Calculated properties

DD-r²SCANH run on ordered Sc0.375In0.25Al0.375N (space group #10), neutral N_i center, 32-atom host supercell (remark: doubtful) finished: calculated widest gap near the Fermi level = 1.236 eV
evGW0@r²SCAN run on Al5 Ga1 P6 (space group #146), neutral Va_Ga center, 48-atom host supercell finished: calculated widest gap near the Fermi level = 1.500 eV, calculated gap between filled and empty levels = 0.887 eV
rMS-RPBEl run on I10 Ru1 Y6 (space group #2), neutral Ar_i center, 34-atom host supercell finished: calculated widest gap near the Fermi level = 1.373 eV, calculated gap between filled and empty levels = 0.234 eV
r²SCANh run on Ge6SSe4Te (space group P3m1), neutral S-on-Se antisite (site 4 of 4), 36-atom cell finished: calculated widest gap near the Fermi level = 0.596 eV, calculated gap between filled and empty levels = 0.596 eV
DFT (r2SCAN) run on Ba4SeTe3 (space group Pmmm), P substituting for Te (site 2 of 2), 1 in 12 (remark: doubtful: the run may have ended in a false, metastable or unconverged electronic or spin state) finished: calculated widest gap near the Fermi level = 1.676 eV, calculated gap between filled and empty levels = 0.000 eV
DFT (PBEsol) run on Be1 K4 P2 (space group #166) finished: calculated widest gap near the Fermi level = 1.167 eV, calculated gap between filled and empty levels = 1.167 eV
hybrid DFT (HSE06) run on Cs5Br3I2 (space group C2/m), neutral F interstitial, 30-atom cell (remark: doubtful: the k-mesh, or the interpolation on it, may be too coarse) finished: calculated widest gap near the Fermi level = 4.835 eV
TPSSh run on Ag2 Be1 Ge1 S4 (space group #82), Se_S center, 12.5% Se doping finished: calculated widest gap near the Fermi level = 2.292 eV, calculated gap between filled and empty levels = 2.292 eV
MN12-SX run on Ag1 O3 Sb1 (space group #12) finished: calculated widest gap near the Fermi level = 1.670 eV, calculated gap between filled and empty levels = 1.670 eV [experiment: Ag1 O3 Sb1 (ilmenite, R-3): band gap = 2.5 eV (ceramic, 300 K, spectroscopic ellipsometry)]
hybrid DFT (HSE06) run on CdZn2SeTe2 (space group I-4m2), neutral Zn vacancy, 30-atom cell finished: calculated widest gap near the Fermi level = 1.748 eV, calculated gap between filled and empty levels = 0.000 eV
hybrid DFT (HSE06) run on Ag2 Cu1 P1 Te4 (space group #82) finished: calculated widest gap near the Fermi level = 0.543 eV, calculated gap between filled and empty levels = 0.543 eV
hybrid DFT (HSE06) run on Pb3SnSe3Te (space group Amm2), neutral Te-on-Se antisite (next to 5 Pb and 1 Sn), 32-atom cell (remark: doubtful: the cells may differ in a second way, such as a distortion that only some of them made, so their differences needn't come from the stated change) finished: calculated widest gap near the Fermi level = 0.243 eV, calculated gap between filled and empty levels = 0.243 eV